First-principles data

formula & symmetry & case & functional & result & experiment \\
\hline
LiVSe2 (lithium vanadium selenide) & #166 & at 2 GPa & DFT (PBE) & density of states at the Fermi level 1.395 states/eV per atom; mean Fermi velocity 0.861 10⁵ m/s; spin polarisation near the Fermi level 100 %; largest spin moment on one atom 1.795 μB & - \\
ordered Sc0.5In0.5N & #156 & - & r2SCAN meta-GGA & volume 12.1 Å³/atom & - \\
Hf2N2S & P63/mmc & - & RPBE & shear modulus (Hill average) 69.29 GPa; Young's modulus (Hill average) 182.4 GPa; elastic constant C11 273.9 GPa; elastic constant C12 153.9 GPa; elastic constant C13 95.98 GPa & - \\
InGaPAs & #8 & -0.75% biaxial strain in the (001) plane & PBEsol+D3 & calculated band gap 0.45 eV & - \\
NiAg9Al2 & P-3m1 & at 2.5 GPa & rev-vdW-DF2 & density of states within about 0.4 eV of the Fermi level 0.419 states/eV per atom & - \\
wurtz-stannite AgCd2GaS4 & - & - & r2SCAN meta-GGA & volume 23.5 Å³/atom & volume = 23.30 Å³/atom (293 K, diffraction) \\
RuIr3Si8 & C2/m & - & PET-OMat-S (machine-learned potential) & lowest optical phonon at the zone centre (negative if imaginary) 71.24 cm⁻¹ & - \\
IrCu2Al intermetallic & #160 & at 5 GPa & DFT-LDA & density of states within about 0.2 eV of the Fermi level 0.435 states/eV per atom & - \\
CdI2-type SnSe2 & - & at 2 GPa & PBE+D3(BJ) & lattice constant a 3.807 Å; lattice constant c 5.774 Å; density 6.338 g/cm³; mean distance to the nearest neighbour 2.712 Å; shortest distance from Se to its first shell of neighbours 2.712 Å; longest distance from Se to its first shell of neighbours 2.712 Å & SnSe2 (P-3m1) at ambient pressure: a = 3.807, c = 6.128 Å (diffraction); SnSe2 (trigonal, P-3m1) at ambient pressure: density = 6.01 g/cm³ \\
Cd2SSe & I212121 & - & r2SCAN meta-GGA & hole mass (harmonic mean over directions) 0.334 m_e & - \\
cubic PbZrO3 & - & - & PET-OMat-S (machine-learned potential) & volume 14.7 Å³/atom & PbZrO3 (Pbam): volume = 14.27 Å³/atom (100 K, diffraction) \\
CuPt-ordered InGaAs2 & R3m & +1.5% biaxial strain in the (0001) plane & DFT (PBE) & energy relative to the unstrained cell 4.265 meV/atom; mean in-plane stress, positive in tension 1.632 GPa & - \\